DFT (PBEsol) gives Sr4ZrTi3O12 [Pmmm] (+1% biaxial strain in the (010) plane) a mean electron effective mass of 0.59 electron masses.

revPBE gives CrTaN2 [R-3m] a net magnetic moment of 0.47 μB per atom.

DFT (PBE) gives In2Ga5AlN8 [Cm] (+3% biaxial strain in the (100) plane) a mean electron effective mass of 0.10 electron masses.

RPBE gives PdPtCo2O4 [C2/m] (+3% biaxial strain in the (100) plane) a density of states within about 0.2 eV of the Fermi level of 0.157 states/eV per atom.

DFT (PBE) gives In2AlP2Sb [I-4m2] (on the lattice of In2AlAs2Sb) (remark: without LO-TO splitting) a highest zone-center phonon frequency of 338 cm⁻¹.

DFT (PBEsol) predicts that Pb2SnHgTe4 [Imm2] has a density of 8.271 g/cm³, a mean distance to the nearest neighbour of 3.105 Å, a lattice constant a of 6.296 Å, a lattice constant b of 6.298 Å and a lattice constant c of 25.20 Å.

DFT (PBE) gives Be12Pt [I4/mmm] (+0.75% uniaxial strain along [001]) a density of states within about 0.4 eV of the Fermi level of 0.151 states/eV per atom, an energy relative to the unstrained cell of 0.471 meV/atom and a uniaxial stress, positive in tension of 2.220 GPa.

DFT (LDA) gives germanium-I a shear modulus (Hill average) of 55.03 GPa, a Young's modulus (Hill average) of 131.8 GPa, an elastic constant C11 of 127.6 GPa, an elastic constant C12 of 45.06 GPa and an elastic constant C44 of 66.71 GPa. In experiments on it, the shear modulus is 54.5 GPa (isotropic aggregate from single-crystal elastic constants), the Young's modulus is 141 GPa (single crystal), the C11 is 128.8 GPa (300 K), the C12 is 48.3 GPa (diamond, 300 K) and the C44 is 67.1 GPa (at room temperature, by ultrasonic waves, on a single crystal).